At the rev-vdW-DF2 level, the (100) surface plane of MoSi6W2 [C2/m] (17.6 Å thick layer) shows an electronic DOS in a window of about ±0.2 eV centered on the Fermi energy of 0.233 states/eV per atom.

According to PBE+D3(BJ), a neutral native La interstitial in B6La [Pm-3m] (La-rich environment, 28 atoms per supercell) (remark: doubtful: it includes the strain energy of another functional's geometry) has a formation energy of 9.08 eV.

According to SevenNet-l3i5 (machine-learned potential), a neutral Hf antisite on the Zr site in HfO4Zr [P2_1/m] (24-atom host supercell, chemical potentials taken from the elemental phases) has a formation energy of -0.58 eV.

At the DFT-LDA level, a sheet of MoSeTe [P3m1] (1 layer) (remark: doubtful) shows an EA of 4.43 eV.

At the r²SCAN level, the (100) surface plane of GeTeTh [I4/mmm] (8.3 Å thick layer) (remark: doubtful: the cells may differ in a second way, such as a distortion that only some of them made, so their differences needn't come from the stated change) shows a γ_surf of 0.98 J m⁻².

At the HSE06@PBE level, the (11-20) surface of Ca2NBr [R-3m] (7.3 Å film) shows an ionization energy of 3.74 eV.

According to rev-vdW-DF2, a Zn dopant on a Sb site (site 2 of 2) in GeSb2Se2Te2 [R3m] (1 of 8 replaced) has a lattice parameter along the a axis of 4.118 angstrom, a c-axis length of 40.20 angstrom, a ⟨dNN⟩ (dopant site, 6-fold coordination) of 3.004 angstrom and a relative variation of the volume per atom of -1.301 %.

At the MACE-MPA-0 (machine-learned potential) level, Bi substituting for Pb in a sheet of PbFI (under +1.5% of biaxial strain in its plane, 1 in 8) shows an energy of substitution of 1.47 eV.

At the GGA-PBEsol level, C2HfZr [Pmmn] shows a lattice parameter along the a axis of 3.282 angstrom, a length of lattice vector b of 4.640 angstrom, a c-axis length of 6.563 angstrom, a ρ_calc of 9.761 g cm⁻³, a mean nearest-neighbor separation of 2.314 angstrom and a separation of the closest pair of atoms of 2.310 angstrom.

At the SevenNet-l3i5 (machine-learned potential) level, AsGa2In3P4 [R3m] shows a frequency of the lowest Γ-point optical mode (negative values denote imaginary frequencies) of 46.43 cm-1.

At the r²SCAN level, a Sn dopant on an Al site in AlAsGaP [R3m] (1 of 7 replaced) shows an energy of substitution of 2.36 eV.

According to GGA-PBEsol, GeO8SiSn2 [I-4] has a cell volume per atom of 10.1 Å3/atom.

At the GGA-PBEsol level, antiperovskite Ca3OSn (remark: doubtful) shows a G_Hill of 48.32 GPa, a VRH-averaged elastic modulus E of 114.3 GPa, an elastic stiffness constant C11 of 114.8 GPa, an elastic stiffness constant C12 of 32.77 GPa, an elastic stiffness constant C44 of 53.92 GPa and a VRH Poisson's ratio of 0.183.

According to PET-OMat-S (machine-learned potential), the neutral Cr vacancy in CrN [I4/mmm] (Cr-rich environment, 32 atoms per supercell) has a formation energy of 0.89 eV.

At the HSE level, BrCl5Co2 [Amm2] (remark: doubtful: it includes the strain energy of another functional's geometry) shows a formation energy referenced to the P63/mcm phases of CoCl3 and CoBr3 of 0.416 meV/atom.

At the optB88-vdW level, a (110) film of ScNbGa2 (about 8 Å thick, with Ti for the outermost Nb) shows an electronic DOS in a window of about ±0.2 eV centered on the Fermi energy of 0.948 states/eV per atom.

At the GGA-PBE level, a Zn dopant on an In site in AlGa2InO6 [R3] (1 of 4 replaced) shows a theoretical largest gap near EF of 2.544 eV and a theoretical energy gap between occupied and unoccupied states of 0.000 eV.

According to GGA-PBEsol, the (110) surface plane of Co2Pd [I4/mmm] (9.2 Å thick layer) has an electronic DOS in a window of about ±0.2 eV centered on the Fermi energy of 1.042 states/eV per atom, a degree of spin polarisation around EF of -67.76 % and a largest local magnetic moment (spin contribution) of 1.907 Bohr magnetons.

According to GGA-PBEsol, the neutral N vacancy (site 2 of 5) in AsGa6N5 [P3m1] (36-atom host supercell, chemical potentials taken from the elemental phases) has a formation energy of 1.53 eV.

According to GGA-PBEsol, the (0001) surface plane of corundum-type In2O3 [R-3c] (4.9 Å thick layer) (remark: doubtful: it includes the strain energy of another functional's geometry) has a γ_surf of 1.16 J m⁻².

At the GGA-PBEsol level, the (10-10) surface plane of AlCNbTi [P-3m1] (5.3 Å thick layer) shows a mean nearest-neighbor separation of 2.247 angstrom, a height difference between the highest and lowest nuclei in the film of 5.785 angstrom and a separation of the closest pair of atoms of 2.048 angstrom.

At the GGA-PBEsol level, a neutral In vacancy (site 2 of 2) in In2GaP3 [P3m1] (24-atom cell) shows an average outward relaxation of the first-neighbor shell around the defect of -0.272 angstrom and a largest displacement of a host atom of 0.303 angstrom.

At the GGA-PBEsol level, Al2InN4Sc [P2/m] shows a cell volume per atom of 10.1 Å3/atom.

At the GGA-PBEsol level, the (110) surface plane of FeMn [Pm-3m] (5.9 Å thick layer) shows a magnetic moment per atom of 1.67 Bohr magnetons per atom.

According to GGA-PBEsol, marcasite-type As2Ni has a lattice parameter along the a axis of 4.726 angstrom, a length of lattice vector b of 5.761 angstrom and a c-axis length of 3.538 angstrom. Experimentally, As2Ni (Pnnm) has a = 4.758, b = 5.795, c = 3.544 Å (on the paper's own axes).

At the GGA-PBEsol level, the (11-20) surface plane of GeSi2Sn [P3m1] (8.1-Å-thick slab passivated with hydrogen) shows an ionization energy of 4.73 eV.

According to GGA-PBEsol, the (001) surface plane of ε-AuSn2 (11.8 Å thick layer) has a γ_surf of 0.62 J m⁻².

According to GGA-PBEsol, NbSnO4 [P-4m2] has an electronic DOS in a window of about ±0.4 eV centered on the Fermi energy of 0.317 states/eV per atom.

At the GGA-PBE level, GaN2Sc [P4/mmm] shows a cell volume per atom of 10.8 Å3/atom.

At the PBE+D3(BJ) level, Ge2SnSiO8 [P1] shows an average electron effective mass of 0.57 m_0.

At the GGA-PBEsol level, Cu3Sn [P6_3/mmc] (remark: doubtful: it includes the strain energy of another functional's geometry) shows a formation enthalpy of -0.02 eV/atom. Measurements on Cu3Sn (ε) find a formation enthalpy of -30 kJ/mol.

At the GGA-PBEsol level, In3GaN4 [Pm] shows a cell volume per atom of 14.4 Å3/atom.